First-principles data

KAg3Zn2 (space group Cmcm) was studied in DFT-r2SCAN, where its bulk modulus B_0 equals 47 GPa.
Within DFT-r2SCAN, GePtZn (space group Pnma) is found to have a bulk modulus B_0 of 132 GPa.
ZrVP (space group Pnma) was studied in DFT-r2SCAN, where its bulk modulus B_0 equals 185 GPa.
Within DFT-r2SCAN, OsSiY (space group Pnma) is found to have a bulk modulus B_0 of 155 GPa.
Within DFT-r2SCAN, C3Te2Y6 (space group C2/m) is found to have a bulk modulus B_0 of 77 GPa.
Within DFT-r2SCAN, C5Ta2Zr4 (space group C2/m) is found to have a bulk modulus B_0 of 222 GPa.
Within DFT-r2SCAN, Sc4Zn (space group C2/m) is found to have a bulk modulus B_0 of 62 GPa.
Within DFT-r2SCAN, Pd4Te (space group Fdd2) is found to have a bulk modulus B_0 of 136 GPa.
GdFeO3-type BiMnO3 was studied in r²SCAN+U, where its bulk modulus B_0 equals 150 GPa.
Within DFT-PBEsol, GeSiTb2 (space group Amm2) is found to have a bulk modulus B_0 of 93 GPa.
Ag2Se2SnTe (space group Cmc21) was studied in r²SCAN+rVV10, where its bulk modulus B_0 equals 47 GPa.
NiSn3Y3 (space group Imm2) was studied in r²SCAN+rVV10, where its bulk modulus B_0 equals 75 GPa.
Within DFT-r2SCAN, Ag2Au4Ca (space group I4/mmm) is found to have a bulk modulus B_0 of 102 GPa.
Within DFT-PBEsol, D019 AlTi3 is found to have a bulk modulus B_0 of 122 GPa. Measurements on it find a bulk modulus of 113 GPa.
Mn4N3 (space group I4/mmm) was studied in DFT-r2SCAN, where its bulk modulus B_0 equals 140 GPa.
Within DFT-r2SCAN, CaO9Ti4 (space group P4/n) is found to have a bulk modulus B_0 of 41 GPa.